Computed values

At the r2SCAN level, the (1 0 0) surface of magnesium cadmium oxide MgCd2O3 (Cmc21, orthorhombic) (top layer Cd, then O, from the bulk band edges) shows an ionization energy of 6.11 eV. At the HSE06 level, the (0 1 0) surface of barium uranate (Pbcm, orthorhombic) (top layer 2 O, then O, from the bulk band edges) shows an ionization energy of 6.40 eV. At the HSE06 level, the (1 1 0) surface of zinc beryllium oxide ZnBe3O4 (I-42m, tetragonal) (top layer O, then 2 Be, from the bulk band edges) shows an ionization energy of 8.30 eV. At the r2SCAN level, the (1 1 0) surface of copper iron selenide (P-42m, tetragonal) (top layer half a plane of FeSe, then CuSe, from the bulk band edges) shows an ionization energy of 5.48 eV. According to HSE06, the (100) surface of GeS (P4/nmm) (ending in half a plane of GeS over GeS, from the bulk band edges) has an ionization energy of 4.70 eV. Experimentally, GeS (orthorhombic (GeS-type, Pnma)) has an ionisation energy of 5.7 eV (photoemission). At the r2SCAN+rVV10 level, the (0 0 1) surface of C8H6Br2Cl2CuN4 (P21/c, monoclinic) (top layer H (out of NH), then C, N (out of NH), H, C, C, Cl, NBr, C, CuH2, C, NBr, Cl, C, C, H, NH, C, C, NH and H, from the bulk band edges) shows an ionization energy of 5.43 eV. At the r2SCAN+rVV10 level, the (001) surface of CrPSe3 (P21/m) (ending in PSe over 2 Se, from the bulk band edges) shows an ionization energy of 5.05 eV. At the r2SCAN+rVV10 level, the (0 1 1) surface of AgAlTeSe (I212121, orthorhombic) (top layer Ag, then Te, from the bulk band edges) shows an ionization energy of 5.56 eV. According to HSE06, the (0 1 0) surface of Lu2Cu(SO4)2(TeO3)2 (P-1, triclinic) (top layer O, then 2 O, from the bulk band edges) has an ionization energy of 8.01 eV. According to HSE06, the (1 0 0) surface of lead selenide Pb2Se5 (P1, triclinic) (top layer Se, then Pb, from the bulk band edges) has an ionization energy of 4.67 eV. At the HSE06 level, the (100) surface of LiNb13O33 (C2/m) (ending in half a plane of O over Nb, O, half a plane of O, NbO, O, half a plane of O and NbO2, from the bulk band edges) shows an ionization energy of 6.89 eV. At the r2SCAN+rVV10 level, the (1 1 0) surface of cubic potassium antimonide (top layer K3Sb, then K3Sb, from the bulk band edges) shows an ionization energy of 3.15 eV. Measurements on K3Sb (phase not stated) find an ionisation energy of 2.6 eV (film, effective photoemission threshold of photocathode).